Crystal, Space group, Theory, Remark, Result, experimental value
C6H6CuN5, Pmmn, r2SCAN+rVV10, elastically unstable, elastic constant (C11) 32.5 GPa; elastic constant (C12) 6.0 GPa; elastic constant (C13) 7.1 GPa; elastic constant (C22) 19.3 GPa; elastic constant (C23) 14.0 GPa; elastic constant (C33) 21.3 GPa, -
Y₃AlN, "Cmcm, No. 63", r²SCAN, -, elastic constant (C44) 65.8 GPa; elastic constant (C55) 58.5 GPa; elastic constant (C66) 58.1 GPa, -
PbO (plumbous oxide), "Aem2, No. 39", HSE06, -, computed least direct gap 2.81 eV; computed band gap with spin-orbit coupling 2.37 eV; computed least direct gap with spin-orbit coupling 2.60 eV, "PbO (P4/nmm): smallest direct gap = 2.84 eV (300 K, optical absorption); PbO (tetragonal, P4/nmm): band gap = 1.9 eV (indirect)"
LaFeSi, "Pnma, No. 62", r²SCAN, -, energy of formation -0.39 eV per atom, -
Sc2Pt2CuZn, Ibam, r²SCAN, -, permittivity at 633 nm (ε1) -2.8; permittivity at 633 nm (ε2) 21, -
CaAu₆Sn₂, "P4/mmm, No. 123", r²SCAN, -, states at the Fermi level per eV per atom of its element (Ca 3d) 0.29; states at the Fermi level per eV per atom of its element (Au 5d) 0.081; states at the Fermi level per eV per atom of its element (Sn 5s) 0.083; states at the Fermi level per eV per atom of its element (Sn 5p) 0.35, -
La₆Sn₂Te₃Se, "C2/m, No. 12", r2SCAN+rVV10, -, states at the Fermi level per eV per atom of its element (La 5d) 0.53; states at the Fermi level per eV per atom of its element (La 4f) 0.088; states at the Fermi level per eV per atom of its element (Sn 5s) 0.002; states at the Fermi level per eV per atom of its element (Sn 5p) 0.15; states at the Fermi level per eV per atom of its element (Te 5s) 0.002; states at the Fermi level per eV per atom of its element (Te 5p) 0.059, -
ZrRhPdPt, "Pmmm, No. 47", r²SCAN, -, unscreened plasma energy of free electrons 4.40 eV; least unscreened plasma energy over polarisations 4.24 eV; lowest plasmon 9.45 eV; sunlight absorbed by an opaque piece 44 %; daylight through a 10 nm film 12 %; width of hyperbolic range 0.00 eV, -
Au₂Ge₃, "P6₃/mmc, No. 194", r²SCAN, -, interband ε2 (3 eV) 9.3; interband ε2 (5 eV) 6.5, -
La2Au2Sn, Immm, r²SCAN, -, reflectance (450 nm) 48 %; reflectance (550 nm) 52 %; reflectance (633 nm) 55 %; reflectance (650 nm) 58 %, -
MgIn2Te4, I-4, HSE06, -, computed band gap 2.03 eV, -
Ta5AlGe2, I4/mcm, r²SCAN, -, mean Bader charge (Ta) 0.50 e; mean Bader charge (Al) -0.04 e; mean Bader charge (Ge) -1.22 e, -
HfTiMnFe, P4mm, r²SCAN, -, nearest neighbours (Ti–Fe) 2.60 Å; nearest neighbours (Ti–Mn) 2.72 Å; nearest neighbours (Hf–Fe) 2.75 Å, -
TiVCrFe, "P4mm, No. 99", r²SCAN, -, magnetisation 0.26 T; spin polarisation at Fermi level -61 %, -
C₁₂H₂₄AgI₃S₆, "C2/m, No. 12", r2SCAN+rVV10, -, mean Bader basin volume (Ag) 20.3 Å³; mean Bader basin volume (C) 8.8 Å³; mean Bader basin volume (H) 6.3 Å³; mean Bader basin volume (S) 22.1 Å³; mean Bader basin volume (I) 47.8 Å³, -
AgCu8Se6, R-3, r²SCAN, -, wavelength (dip in reflectance) 610 nm; reflectance (dip in reflectance) 21 %, -